Simulation summary

r2SCAN+SOC predicts that C14H14IN3O2 [P-1] has a spin splitting of the valence band of 0.00 meV, a linear-in-k valence-band spin-splitting parameter of 0.00 eV Å, a conduction-band spin splitting of 0.00 meV and a spin-splitting strength α in the conduction band of 0.00 eV Å.
r2SCAN predicts that cubic InPd<sub>2</sub>Ti [Fm-3m] has an average Bader volume of Pd of 19.4 Å3, an average Bader volume of Ti of 10.5 Å3 and an average Bader volume of In of 16.4 Å3.
r2SCAN predicts that orthorhombic AsS<sub>2</sub>SnY<sub>4</sub> [Imma] has a density of states at the Fermi energy including spin-orbit interaction of 0.30 per eV per atom.
r2SCAN predicts that orthorhombic Cu<sub>5</sub>Pd<sub>6</sub>Zr [Cmmm] has a number of 4d electrons per zirconium atom in filled states of 2.8, a mean energy of the filled zirconium 4d states measured from the Fermi level of -3.44 eV, a number of 4d electrons per palladium atom in filled states of 9.4, a mean energy of the filled palladium 4d states measured from the Fermi level of -3.12 eV, a number of 3d electrons per copper atom in filled states of 9.8 and a mean energy of the filled copper 3d states measured from the Fermi level of -2.38 eV.
r2SCAN+rVV10 predicts that tetragonal Ba<sub>2</sub>Ge<sub>2</sub>IrRu [P-4m2] has a L* (CIELAB colour) of 66, a CIELAB a* (+ red, − green) of 2, a b* of -4 and a C* value in CIELAB color space of 4.
r2SCAN gives tetragonal InSn<sub>2</sub>Sr [P4/mmm] a plasma frequency of 6.29 eV, a Fermi-surface rms average of v<sub>F</sub> of 9.92 ×10⁵ m/s, a bulk resistivity × electron mean free path of 13.0 ×10⁻¹⁶ Ω m², a minimum plasma energy ħω_p of 3.40 eV, a highest plasma frequency ω<sub>p</sub> in any direction of 7.32 eV and a resistivity × MFP along the best axis of 9.92 ×10⁻¹⁶ Ω m².
r2SCAN+rVV10 gives monoclinic CsGa<sub>3</sub>S<sub>5</sub> [P2<sub>1</sub>/c] a bulk modulus K of 24 GPa.
r2SCAN+U predicts that rhombohedral Cl<sub>6</sub>NpU [R-3] has an E<sub>hull</sub> of 93 meV/atom and a crystal density of 4.50 g/cm^3.
r2SCAN predicts that cubic Al<sub>3</sub>Mn<sub>2</sub>Si [Fd-3m] has an average Bader volume of Mn of 17.5 Å3, an average Bader volume of Al of 10.5 Å3 and an average Bader volume of Si of 16.4 Å3.
r2SCAN gives hexagonal scandium fluoride (ScF<sub>3</sub>) [P6/mmm] a bulk modulus K of 72 GPa. In experiments on ScF3 (Pm-3m), the bulk modulus is 60 GPa (powder, high-pressure diffraction in silicone oil).
r2SCAN gives orthorhombic InTiZr<sub>3</sub> [Cmcm] a reflectance at a wavelength of 450 nm of 53 %, a reflectance at a wavelength of 550 nm of 56 %, a reflectance at a wavelength of 633 nm of 59 % and a reflectance at a wavelength of 650 nm of 60 %.
r2SCAN predicts that orthorhombic AsMnPd [Pnma] has a ρλ product along the least favorable axis of 37.0 ×10⁻¹⁶ Ω m² and a transport spin polarization of 86 %.